Simulation summary

Crystal & Symmetry & Method & Result & lab value \\
\hline
NaRhZn$_{2}$P & P4/nmm & r2SCAN+rVV10 & calculated density 5.88 g/cm3; energy relative to competing phases 147 meV per atom; E$_{coh}$ 3.15 eV atom⁻¹; density of states at the Fermi energy 0.26 per eV per atom & - \\
Hf5Sn2S12 & C2/m & PBE & calculated density 4.31 g/cm3; energy relative to competing phases 16 meV per atom; E$_{coh}$ 5.28 eV atom⁻¹ & - \\
HfPtGe & P-62m & r2SCAN & calculated density 14.60 g/cm3; E$_{coh}$ 6.22 eV atom⁻¹; density of states at the Fermi energy 0.346 per eV per atom & - \\
LaRhTe & P63/mmc & r2SCAN & formation energy -1.27 eV atom⁻¹ & - \\
Sr$_{2}$Hf$_{2}$Ta$_{2}$O$_{11}$ & P2$_{1}$/m & HSE06 & calculated VBM–CBM gap 5.04 eV & - \\
Fr2RbHgF5 & Pmc21 & r2SCAN & formation energy -2.44 eV atom⁻¹ & - \\
RbYS$_{2}$ & R$\bar{3}$m & GW (G0W0@r2SCAN) & calculated VBM–CBM gap 4.06 eV & RbYS2 (R-3m): band gap 4.04 eV (doped, band edge in photoluminescence excitation) \\
K₃AgSnS₄ & #13 & HSE06 & calculated direct gap E$_{g}$^dir 2.15 eV & - \\
Ca6LuPt3 & P63mc & PBE & volume per atom 28.7 A^3/atom & - \\
FeInI$_{4}$Br & P1 & r2SCAN+U+rVV10 & volume per atom 40.1 A^3/atom & - \\
Ba$_{5}$PdZn$_{2}$ & Fmmm & r2SCAN & formation energy -0.23 eV atom⁻¹ & - \\
Ca$_{2}$Sc$_{5}$O$_{9}$ & C2/m & PBE & calculated density 3.88 g/cm3; energy relative to competing phases -1 meV per atom; E$_{coh}$ 6.61 eV atom⁻¹; density of states at the Fermi energy 0.08 per eV per atom & - \\
Gd$_{2}$O$_{3}$ & Pnma & r2SCAN & calculated density 8.90 g/cm3; energy relative to competing phases 103 meV per atom; E$_{coh}$ 6.93 eV atom⁻¹ & Gd2O3 (phase not stated): density 7.41 g/cm³ (theoretical density) \\
NiMn2VO6 & P1 & r2SCAN+rVV10 & volume per atom 9.7 A^3/atom & - \\
SrMnSbAs & Imm2 & r2SCAN & calculated density 5.46 g/cm3; energy relative to competing phases 1 meV per atom; E$_{coh}$ 3.49 eV atom⁻¹; density of states at the Fermi energy 0.03 per eV per atom & - \\
La$_{4}$IrP$_{2}$Te & R$\bar{3}$m & the learned potential PET-MAD, at its own relaxed structure and not DFT's & volume V after geometry optimisation with a machine-learned force field 29.90 A^3/atom; formation energy from a machine learning potential at its own optimized geometries -1.526 eV atom⁻¹; ML-potential decomposition energy (negative if stable, all structures relaxed with the same potential) 89 meV per atom & - \\
Rb$_{2}$Ti$_{2}$O$_{5}$ & C2/m & r2SCAN+rVV10 & bulk modulus B 70 GPa & - \\
Li2ZnTiO4 & I-42m & HSE06 & formation energy -2.42 eV atom⁻¹ & - \\
Ag$_{2}$PS$_{3}$ & P$\bar{3}$1m & r2SCAN+D4 & calculated density 4.23 g/cm3; energy relative to competing phases 76 meV per atom & - \\
LaIr$_{2}$B$_{2}$ & Fddd & PBE & modulus of rigidity (G) 54.3 GPa; Young's modulus (Y) 148 GPa & - \\
VCrB8 & P2/m & r2SCAN & formation energy -0.29 eV atom⁻¹ & - \\
Ta$_{2}$CoC$_{2}$ & Immm & r2SCAN & calculated density 14.11 g/cm3; energy relative to competing phases 519 meV per atom; E$_{coh}$ 7.20 eV atom⁻¹; density of states at the Fermi energy 0.64 per eV per atom & - \\
BaSiF$_{6}$ & R$\bar{3}$ & r2SCAN & magnetic moment 0.00 μ_B/atom & - \\
SrBeB$_{2}$C & Pnma & r2SCAN & calculated density 3.97 g/cm3; energy relative to competing phases 112 meV per atom; E$_{coh}$ 5.37 eV atom⁻¹ & - \\